[r2SCAN] Nb₅Mn (Cmmm, #65): V/N = 16.7 Å3/atom
[r2SCAN] CoIr₂Si₂ (P3̄m1, #164): ρ_calc = 12.60 g/cm³, mean distance to the closest neighbouring atom = 2.371 Å, cell length a = 3.902 Å, cell length c = 4.993 Å, avg. distance from Co to its 6 NNs = 2.427 Å
[r2SCAN] Zr₂Mn₂GaGeC₂ (P3m1, #156), SL with (m, n) = (2, 2): electronic density of states near the Fermi level (within about 0.4 eV) = 0.464 states/eV per atom, spin polarization near the Fermi level = 6.06 %, max. atomic spin moment ms = 3.319 μ_B
[MACE-MPA-0 (machine-learned potential)] TiNi₂SiGe (I4mm, #107), SL with (m, n) = (1, 1): ΘD (elastic) = 470.2 K
[LDA] Ta₅VAu₂ (P4̄m2, #115): magnetic moment = 0.12 μB/atom
[MS-B86bl] NbCoSi (F4̄3m, #216): formation energy = -0.61 eV/atom
[PBEsol] V4MnCrAl2 (Pmmm), 2 + 2 superlattice: formation energy = -0.17 eV/atom
[PBEsol] Hf₂Ti₃Rh (R3̄m, #166): V/N = 17.4 Å3/atom
[PBEsol] FeCoSi (Pnma): ρ_calc = 7.251 g/cm³, mean distance to the closest neighbouring atom = 2.268 Å, cell length a = 5.395 Å, lattice parameter b = 3.612 Å, cell length c = 6.716 Å, avg. distance from Fe to its 15 NNs = 2.660 Å; vs lab value: a = 4.942, b = 3.776, c = 7.172 Å (powder, Guinier X-ray diffraction, on the paper's own axes)
[SevenNet-0 (machine-learned potential)] Ca₂Eu₂As₂O (I4/mmm, #139), SL with (m, n) = (1, 1): formation energy = -1.76 eV/atom
[r2SCAN] NaCuMnTeSe (P3m1), 3 + 3 superlattice: formation energy = -0.72 eV/atom
[PBEsol] Sr3Ca3Sn2O (P-3m1), 2 + 2 superlattice: G_VRH = 22.45 GPa, Young's modulus (Voigt–Reuss–Hill average) = 55.60 GPa, C11 = 77.03 GPa, C12 = 17.78 GPa, C13 = 12.53 GPa, C33 = 78.99 GPa